| Crystal | Space group | Case | Theory | Remark | Result | measured |
|---|---|---|---|---|---|---|
| MoO3 | Cmcm | +1% strain applied along the [100] axis | r2SCAN+rVV10 | - | a 3.787 Å; unit-cell edge length b 13.95 Å; cell length c 3.727 Å; density 4.859 g/cm³; mean NN distance 1.796 Å; shortest O–X distance (X in the first shell) 1.669 Å | unstrained MoO3 (Pnma): density 4.7 g/cm³ (298 K) |
| MgHgZnS3 | P3m1 | - | DFT (PBEsol) | - | lowest optical phonon frequency at Γ (imaginary shown as negative) 19.33 cm-1 | - |
| NaSc2NbO6 | R3 | - | hybrid DFT (HSE06) | - | optical absorption threshold at 10 per micron 5.581 eV; optical reflectance for 589 nm light 10.76 %; n at 589 nm 1.976; extinction coefficient at 589 nm 0.000; n at 193 nm 2.585; extinction coefficient at 193 nm 0.649 | - |
| PdZn | Pmmn | - | hybrid DFT (HSE06) | - | volume 14.6 A^3/atom | PdZn (P4/mmm): volume 14.06 Å³/atom (diffraction) |
| alpha-PbO | P4/nmm | +2% strain applied along the [100] axis | r2SCAN+rVV10 | - | hole effective mass m_h* harmonically averaged over directions 1.806 m₀; total energy per atom referenced to zero strain 0.044 meV per atom; σ (uniaxial, tension positive) 0.043 GPa | - |
| WMnFeGa | P-43m | - | DFT (PBEsol) | - | relative energy E_rel (reference: F-43m ordering) 25.67 meV per atom | - |
| Hf2Ge | I4/mcm | +1.5% strain applied along the [110] axis | hybrid DFT (HSE06) | - | DOS within ~0.2 eV of E_F 0.335 states/eV per atom; total energy per atom referenced to zero strain 2.688 meV per atom; σ (uniaxial, tension positive) 3.169 GPa | - |
| LaPdPtGe2 | F222 | atomic ordering with F222 symmetry | MACE-MPA-0 (machine-learned potential) | - | bulk modulus B_0 96 GPa | - |
| BeZnSe2 | Cm | -0.8% strain applied along the [010] axis | DFT (r2SCAN) | - | m_e* 0.19 m₀ | - |
| Fe2NiSn3 | Cmmm | - | DFT-LDA | - | calculated bandgap 0.00 eV | - |
| K2UO4 | I4/mmm | biaxial ε_∥ = +3%, (100) plane | MACE-MPA-0 (machine-learned potential) | - | total energy per atom referenced to zero strain 11.76 meV per atom; average in-plane stress (tensile positive) 3.088 GPa | - |
| TiMo2TaS8 | P-6m2 | - | r2SCAN+rVV10 | - | volume 18.8 A^3/atom | - |
| Pd8InSn2 | C2/m | - | DFT (r2SCAN) | - | bulk modulus B_0 143 GPa | - |
| ordered In0.5Al0.5Se | P4/mmm | - | DFT (PBEsol) | without LO-TO splitting | highest optical phonon frequency at Γ 165 cm-1 | - |
| Y2NiCu | P2_1/m | - | DFT (r2SCAN) | - | DOS within ~0.2 eV of E_F 0.645 states/eV per atom | - |
| GaSCl | Amm2 | -0.75% biaxial strain in the (001) plane | HSE06+D3 | - | calculated bandgap 3.93 eV | - |
| Ca2IrO4 | I4/mmm | - | r2SCAN+SOC | - | DOS within ~0.2 eV of E_F 0.354 states/eV per atom | - |
| CdZn4S2Te3 | Cm | - | hybrid DFT (HSE06) | - | formation enthalpy -0.69 eV per atom | - |
| Fe6Mg2SnPb3 | Imm2 | at 9 GPa | PBEsol+DMFT | - | largest persistent d-electron local moment in the paramagnet 1.728 μB; largest instantaneous d-shell magnetic moment 2.246 μB; effective mass enhancement 4.606 | - |
| Nb5Ni | P4/mmm | - | DFT (r2SCAN) | - | DOS within ~0.2 eV of E_F 1.152 states/eV per atom | - |
| ordered CsSrP0.5As0.5 | P4mm | - | mBJ | - | hole effective mass m_h* harmonically averaged over directions 1.278 m₀ | - |
| ordered LiMg0.5Cd0.5Sb | P-4m2 | constrained to the Li2MgCdBi2 lattice | DFT (PBEsol) | - | mean NN distance 2.932 Å; average of the 8 shortest interatomic distances from the Sb site 2.934 Å | - |
| CdHgSe2 | P4/mmm | - | hybrid DFT (HSE06) | - | calculated bandgap 0.00 eV | - |
| In3Se2 | R-3m | - | DFT-LDA | - | DOS within ~0.2 eV of E_F 0.303 states/eV per atom | - |
| Ti5Ru7 | P-3m1 | - | DFT (PBEsol) | - | calculated bandgap 0.00 eV | - |
| rock-salt InP | Fm-3m | -0.5% biaxial strain in the (001) plane | DFT (PBEsol) | - | volume 20.1 A^3/atom | unstrained InP (F-43m): volume 25.03 Å³/atom (diffraction) |
| BaZrN2 | R-3m | +1.6% (10-10) biaxial strain, out-of-plane dimension fixed | DFT (PBEsol) | doubtful: the average over energy may be far from the value at the Fermi level itself, and can even change the other way | DOS within ~0.2 eV of E_F 0.184 states/eV per atom | - |
| ZrIrNiSn | R3m | +2.4% uniaxial strain along [11-20] | LDA (VWN) | - | DOS within ~0.2 eV of E_F 0.789 states/eV per atom; Fermi-surface average of v_F 2.977 10⁵ m/s | - |
| ZnNbVO6 | Cm | - | DFT-LDA | - | hole effective mass m_h* harmonically averaged over directions 1.708 m₀ | - |
| C28H16N2 | C2/c | shear strain of +1.2% between the [010] and [001] directions | DD-r2SCANH | doubtful: the k-mesh, or the interpolation on it, may be too coarse | calculated smallest direct gap 2.811 eV | - |
| V8CrW | C2/m | - | DFT (PBEsol) | - | volume 13.0 A^3/atom | - |
| K2SrNb2O7 | I4/mmm | - | DFT (PBEsol) | - | hole effective mass m_h* harmonically averaged over directions 1.883 m₀; Voigt–Reuss–Hill shear modulus 57.97 GPa; VRH Young's modulus 146.5 GPa; C11 281.8 GPa; C12 52.24 GPa | - |